[DFT (r2SCAN)] BaMnF4 (barium manganese tetrafluoride) in Cmc21, spins antiparallel between neighbouring (001) planes: cell parameter a = 4.250 Å, b-axis lattice constant = 15.01 Å, c-axis length = 5.938 Å, ρ = 4.704 g/cm^3, mean distance to the closest neighbouring atom = 2.172 Å; vs measured: BaMnF4 (Cmc21): a = 4.22 Å (on the paper's own axes), density = 4.634 g/cm³ (X-ray density)
[DFT-LDA] WTiMo2Te8 in Cm (remark: doubtful: it includes the strain energy of another functional's geometry): E_form = -0.23 eV/atom
[DFT (PBEsol)] SrLi9Co2 in P6/mmm: calculated VBM–CBM gap = 0.00 eV
[revPBE] TaNbW2 in C2/m, C2/m order with 67% unlike pairs (remark: doubtful: it includes the strain energy of another functional's geometry): E_form = -0.04 eV/atom